First-principles data

TaCoTe5 (Cmcm)
functional: HSE06
theoretical bandgap energy: 0.0 eV

In5Ga2PSb6 (R3m), -1% biaxial strain in the (0001) plane
functional: r²SCAN
elastic strain energy: 2.147 meV/atom
mean in-plane stress (negative in compression): -1.052 GPa

Sc₃Co₂Al₄ intermetallic (P-6), magnetic ordering: ferromagnetic
functional: MS0
ΔEf: -0.5 eV per atom

rocksalt ScN, +1.5% equibiaxial strain in (110)
functional: HSE06
mean atomic volume: 12 A^3/atom
experiment: unstrained ScN (Fm-3m): volume 11.39 Å³/atom (diffraction)